Calculated properties

barium tungsten oxide Ba3WO6 in Fm-3m, under 10 GPa pressure / HSE06+BSE / binding energy Eb of the lowest-energy direct exciton: 0.710 eV / optical gap (lowest bright exciton): 3.511 eV / index of refraction at 589 nm (excitons included): 2.160
Fr2NaLiSe2 in P-4m2, -1.5% uniaxial strain along [100] / r2SCAN meta-GGA / median of the energy distribution of optical transitions: 5.976 eV / E(ε) − E(0): 0.652 meV per atom / uniaxial tensile stress (negative in compression): -0.440 GPa
VSn2 in P6422 / DFT (PBEsol) / density of states within about 0.2 eV of the Fermi energy: 0.737 states/eV per atom / spin polarization near the Fermi level: 28.03 % / maximum local spin moment: 0.435 μ_B
Ru7Ni intermetallic in Fm-3m / SevenNet-0 (machine-learned potential) / longitudinal sound velocity vl (polycrystalline): 5.117 km/s / polycrystalline shear wave velocity: 1.324 km/s / Debye temperature derived from elastic moduli: 188.2 K
La6C2BiSb in Fm-3m / r2SCAN meta-GGA / density of states within about 0.2 eV of the Fermi energy: 0.715 states/eV per atom / VRH shear modulus G: 40.30 GPa / VRH-averaged elastic modulus E: 100.4 GPa / elastic modulus C11: 134.5 GPa / elastic modulus C12: 31.57 GPa / elastic modulus C44: 34.20 GPa
tantalum titanium carbide TaTi5C4 in P3m1 / MACE-MPA-0 (machine-learned potential) (remark: without LO-TO splitting) / ω_max(Γ): 638 cm⁻¹
chromium arsenide CrAs2 in Pnn2, under 2.5 GPa pressure / HSE06 hybrid DFT / calculated band gap: 0.00 eV
CoPt2Cu3 intermetallic in Pmmm / EAM (force field) / bulk modulus B: 164 GPa
Sb3Te4 in R-3m, under 4.5 GPa pressure / r²SCAN+D3(BJ) / volume: 29.2 Å³/atom
IrRu6 intermetallic in R-3m / DFT (PBEsol) / density of states within about 0.2 eV of the Fermi energy: 1.006 states/eV per atom
In2AlSbAs2 in P-3m1 / RPA@r²SCAN / formation enthalpy: -0.13 eV per atom
ordered YSc0.5Al0.5N2 in Pmm2 / revTPSS / calculated direct gap Eg,dir: 0.347 eV
ordered In0.5Ga0.5S0.5Te0.5 in Ima2, under 4.5 GPa pressure / r2SCAN meta-GGA / a-axis length: 6.659 Å / length of lattice vector b: 7.531 Å / unit cell dimension c: 7.740 Å / density ρ: 5.890 g/cc / average nearest-neighbor distance: 2.718 Å / longest Ga bond length in the first coordination shell: 3.329 Å
ordered Hf0.75Ti0.25RhSi in Pm / HSE06 hybrid DFT / volume: 15.2 Å³/atom
titanium bismuth aluminum oxide TiBi2AlO6 in R3 / rev-vdW-DF2 / density of states within about 0.2 eV of the Fermi energy: 0.362 states/eV per atom
LuCrRh6 intermetallic in P4/mmm / MACE-MPA-0 (machine-learned potential) / formation enthalpy: -0.34 eV per atom
BaCaSbBr in R-3m / r2SCAN meta-GGA / VRH shear modulus G: 13.99 GPa / VRH-averaged elastic modulus E: 36.32 GPa / elastic modulus C11: 48.36 GPa / elastic modulus C12: 25.91 GPa / elastic modulus C13: 21.14 GPa
TaRh2 intermetallic in Immm, in the TaPd2 lattice / LAK / density of states within about 0.2 eV of the Fermi energy: 0.988 states/eV per atom / ⟨vF⟩: 3.277 10⁵ m/s
TiSSe in I212121 / WC / electron effective mass m*: 1.31 m_0
ordered Ga0.5Al0.5P0.5As0.5 in Pmm2, -1% (001) biaxial strain / evGW@r²SCAN / calculated band gap: 1.94 eV
CH4 in I-43m, at 1.5 GPa / r²SCAN+D3(BJ) / lowest zone-center optical phonon frequency (negative if imaginary): 255.3 cm⁻¹
NaSbO3 in Cmcm, -2% uniaxial strain along [010] / SevenNet-l3i5 (machine-learned potential) / volume: 11.8 Å³/atom [expt.: unstrained NaSbO3 (R-3): volume = 12.92 Å³/atom (diffraction)]
niobium tin telluride Nb2SnTe6 in C2/m / r²SCAN-L (remark: doubtful: it includes the strain energy of another functional's geometry) / formation enthalpy: -0.38 eV per atom
C30H15IN9 in P1, under 4 GPa pressure / rVV10 / a-axis length: 6.427 Å / length of lattice vector b: 6.999 Å / unit cell dimension c: 13.46 Å / density ρ: 1.919 g/cc / average nearest-neighbor distance: 1.185 Å / shortest I–neighbor distance in the first coordination shell: 2.090 Å [expt.: C30H15IN9 (P1): a = 7.168, b = 7.629, c = 13.68 Å (single crystal, 293 K, single-crystal X-ray diffraction, on the paper's own axes)]